When CaHOAt (space group C2/m, No. 12) is calculated with HSE, the a is 12.80 Å, the lattice constant b is 4.160 Å, the c-axis length is 7.284 Å, the density is 4.853 g/cc, the mean nearest-neighbour distance is 1.840 Å and the ∠(a, c) of the conventional cell is 109.6 degrees.
In experiments on NiSn (P63/mmc), a = 4.05, c = 5.12 Å (NiAs type). We ran r²SCAN on the Ni-Sn compound NiSn (space group P63/mmc, No. 194) and found that its a is 3.946 Å, its c-axis length is 5.043 Å, its density is 8.663 g/cc and its mean nearest-neighbour distance is 2.563 Å.
When Ti2PdNiZn2In2 (space group P-4m2, No. 115) is calculated with r²SCAN, the a is 4.440 Å, the c-axis length is 6.371 Å, the density is 8.212 g/cc and the mean nearest-neighbour distance is 2.713 Å.
We ran r²SCAN on GaAl2N3 (space group I4/mmm) (-1.6% biaxial strain in the (001) plane) and found that its a is 2.854 Å, its c-axis length is 12.50 Å, its density is 5.405 g/cc, its mean nearest-neighbour distance is 2.018 Å, its shortest Al–X distance (X in the first shell) is 2.018 Å and its maximum first-shell bond length around aluminum is 2.101 Å.
Measurements on unstrained Sr2TiO4 (I4/mmm) find a density of 4.7 g/cm³. Measurements on unstrained Sr2TiO4 (K2NiF4 type, I4/mmm) find a = 3.88, c = 12.6 Å (X-ray diffraction). We ran r²SCAN on Ruddlesden-Popper Sr2TiO4 (space group I4/mmm) (+1.5% biaxial strain in the (110) plane) and found that its a is 3.906 Å, its c-axis length is 12.80 Å, its density is 4.883 g/cc, its mean nearest-neighbour distance is 2.135 Å, its shortest Ti–X distance (X in the first shell) is 1.953 Å and its maximum first-shell bond length around titanium is 2.007 Å.
When SrCaPt2Ga (space group Imm2) is calculated with r²SCAN, the a is 4.244 Å, the lattice constant b is 5.713 Å, the c-axis length is 9.249 Å, the density is 8.702 g/cc and the mean nearest-neighbour distance is 2.786 Å.
In experiments on unstrained BaNiO3 (P63/mmc), a = 5.625, c = 4.82 Å (powder X-ray diffraction). When hexagonal perovskite BaNiO3 (-3% uniaxial strain along [0001]) is calculated with HSE, the a is 5.672 Å, the c-axis length is 4.631 Å, the density is 6.281 g/cc, the mean nearest-neighbour distance is 2.043 Å, the shortest Ni–X distance (X in the first shell) is 1.843 Å and the maximum first-shell bond length around nickel is 1.843 Å.
We ran r²SCAN on titanium gallium carbide (Ti6Ga2C) (space group P4/mmm, No. 123) (-2% uniaxial strain along [001]) and found that its a is 4.151 Å, its c-axis length is 7.819 Å, its density is 5.407 g/cc, its mean nearest-neighbour distance is 2.401 Å, its shortest C–X distance (X in the first shell) is 2.075 Å and its maximum first-shell bond length around carbon is 2.092 Å.
When ordered Mg0.25Zn0.75Te (space group P-4m2, No. 115) is calculated with HSE, the a is 4.393 Å, the c-axis length is 12.51 Å, the density is 5.029 g/cc and the mean nearest-neighbour distance is 2.683 Å.
When HfCo2Ga (Fm-3m) is measured, a = 6.032 Å (L2_1). We ran r²SCAN on L21 HfCo2Ga and found that its a is 5.987 Å, its density is 11.33 g/cc, its mean nearest-neighbour distance is 2.593 Å, its shortest Co–X distance (X in the first shell) is 2.593 Å and its maximum first-shell bond length around cobalt is 2.593 Å.
We ran r²SCAN+D3(BJ) on Zr3Se5Te (space group P3m1, No. 156) and found that its a is 3.814 Å, its c-axis length is 18.85 Å, its density is 5.566 g/cc and its mean nearest-neighbour distance is 2.712 Å.
When BeO (P42/mnm) is measured, a = 4.75, c = 2.74 Å (β, high-temperature phase, prepared at 2100 C, X-ray diffraction) and the density is 2.69 g/cm³ (beta, tetragonal). When BeO (space group P42/mnm) is calculated with r²SCAN, the a is 4.612 Å, the c-axis length is 2.686 Å, the density is 2.908 g/cc and the mean nearest-neighbour distance is 1.614 Å.
When Ba2Cu2STeSe (space group Cm) is calculated with HSE, the a is 12.66 Å, the lattice constant b is 4.296 Å, the c-axis length is 7.936 Å, the density is 5.765 g/cc, the mean nearest-neighbour distance is 2.634 Å and the ∠(a, c) of the conventional cell is 121.3 degrees.
When GaAl4AsSb4 (space group R3m, No. 160) (-1.5% biaxial strain in the (0001) plane) is calculated with GGA-PBEsol, the a is 4.226 Å, the c-axis length is 52.93 Å, the density is 4.500 g/cc, the mean nearest-neighbour distance is 2.582 Å, the shortest Al–X distance (X in the first shell) is 2.458 Å and the maximum first-shell bond length around aluminum is 2.660 Å.
When the Zr-Pt-Sn compound ZrPtSn (space group F-43m, No. 216) is calculated with r²SCAN, the a is 6.380 Å, the density is 10.36 g/cc and the mean nearest-neighbour distance is 2.763 Å.
When rubidium lithium iridium bromide (Rb2LiIrBr6) (space group P-3m1, No. 164) is calculated with r²SCAN, the a is 7.396 Å, the c-axis length is 6.442 Å, the density is 4.622 g/cc, the mean nearest-neighbour distance is 2.748 Å and the average distance d_avg from Br to the 2 nearest atoms is 2.603 Å.
We ran GGA-PBEsol on BaRh2GeP (space group I4mm, No. 107) and found that its a is 3.987 Å, its c-axis length is 12.66 Å, its density is 7.375 g/cc and its mean nearest-neighbour distance is 2.545 Å.
We ran r²SCAN on AlBNP (space group P3m1) (+0.75% biaxial strain in the (0001) plane) and found that its a is 3.181 Å, its c-axis length is 5.293 Å, its density is 2.963 g/cc, its mean nearest-neighbour distance is 1.778 Å, its shortest P–X distance (X in the first shell) is 1.985 Å and its maximum first-shell bond length around phosphorus is 1.985 Å.
When barium lutetium oxide (Ba2Lu2O5) (space group P4/mmm, No. 123) is calculated with r²SCAN, the a is 4.307 Å, the c-axis length is 8.330 Å, the density is 7.572 g/cc, the mean nearest-neighbour distance is 2.302 Å, the shortest Ba–X distance (X in the first shell) is 2.791 Å and the maximum first-shell bond length around barium is 3.217 Å.
When Sn2Si3C3 (space group Pm) (-0.5% biaxial strain in the (100) plane) is calculated with r²SCAN, the a is 5.036 Å, the lattice constant b is 3.125 Å, the c-axis length is 7.643 Å, the density is 4.952 g/cc, the mean nearest-neighbour distance is 1.958 Å and the shortest Sn–X distance (X in the first shell) is 2.332 Å.
We ran r²SCAN on the Rh-Pt-Ga compound Rh3PtGa2 (space group P2/m, No. 10) (+1% biaxial strain in the (001) plane) and found that its a is 4.582 Å, its lattice constant b is 2.880 Å, its c-axis length is 6.499 Å, its density is 12.61 g/cc, its mean nearest-neighbour distance is 2.564 Å and its shortest Pt–X distance (X in the first shell) is 2.631 Å.
When LaPt2Au (space group C2/m) is calculated with GGA-PBEsol, the a is 6.061 Å, the lattice constant b is 6.058 Å, the c-axis length is 4.112 Å, the density is 15.97 g/cc, the mean nearest-neighbour distance is 2.947 Å and the average distance d_avg from Au to the 12 nearest atoms is 2.990 Å.
When Cd3Se2Te (space group P3m1, No. 156) (-1.5% biaxial strain in the (0001) plane) is calculated with HSE, the a is 4.378 Å, the c-axis length is 22.05 Å, the density is 5.652 g/cc, the mean nearest-neighbour distance is 2.679 Å, the shortest Cd–X distance (X in the first shell) is 2.650 Å and the maximum first-shell bond length around cadmium is 2.835 Å.
When AlBN2 (space group Pmc21) (-1% biaxial strain in the (001) plane) is calculated with r²SCAN, the a is 2.797 Å, the lattice constant b is 4.953 Å, the c-axis length is 4.578 Å, the density is 3.447 g/cc, the mean nearest-neighbour distance is 1.651 Å and the shortest B–X distance (X in the first shell) is 1.554 Å.
We ran r²SCAN on the Pd-Au-Sn compound PdAuSn4 (space group P4/mmm, No. 123) and found that its a is 4.648 Å, its c-axis length is 6.647 Å, its density is 8.998 g/cc and its mean nearest-neighbour distance is 2.835 Å.
We ran r²SCAN on CaOF (space group C2/m, No. 12) and found that its a is 6.415 Å, its lattice constant b is 3.940 Å, its c-axis length is 6.304 Å, its density is 3.159 g/cc, its mean nearest-neighbour distance is 2.063 Å and its ∠(a, c) of the conventional cell is 97.80 degrees.
When VW3CN3 (space group Pmm2, No. 25) is calculated with r²SCAN, the a is 2.798 Å, the lattice constant b is 2.859 Å, the c-axis length is 9.845 Å, the density is 13.84 g/cc and the mean nearest-neighbour distance is 2.148 Å.
We ran r²SCAN on the Sc-Ni-Zn compound Sc2Ni2Zn (space group Immm, No. 71) and found that its a is 4.077 Å, its lattice constant b is 5.141 Å, its c-axis length is 7.466 Å, its density is 5.787 g/cc and its mean nearest-neighbour distance is 2.479 Å.
In experiments on Cu3AsSe4 (I-42m), a = 5.57, c = 10.957 Å (298 K) and the density is 5.61 g/cm³. When famatinite-type Cu3AsSe4 is calculated with r²SCAN, the a is 5.566 Å, the c-axis length is 11.06 Å, the density is 5.638 g/cc, the mean nearest-neighbour distance is 2.393 Å, the shortest Se–X distance (X in the first shell) is 2.380 Å and the maximum first-shell bond length around selenium is 2.456 Å.
When Fr2AsCl5 (space group I4mm, No. 107) (+0.75% biaxial strain in the (001) plane) is calculated with r²SCAN, the a is 7.918 Å, the c-axis length is 9.497 Å, the density is 3.895 g/cc, the mean nearest-neighbour distance is 2.727 Å, the shortest Cl–X distance (X in the first shell) is 2.210 Å and the maximum first-shell bond length around chlorine is 2.507 Å.
We ran r²SCAN on InGa4As2Sb3 (space group Imm2, No. 44) (-1% biaxial strain in the (001) plane) and found that its a is 4.219 Å, its lattice constant b is 21.14 Å, its c-axis length is 6.090 Å, its density is 5.556 g/cc, its mean nearest-neighbour distance is 2.536 Å and its shortest As–X distance (X in the first shell) is 2.451 Å.
When ordered Ba0.5Ca0.5As (space group P-6m2, No. 187) is calculated with r²SCAN, the a is 4.776 Å, the c-axis length is 6.398 Å, the density is 4.299 g/cc and the mean nearest-neighbour distance is 2.866 Å.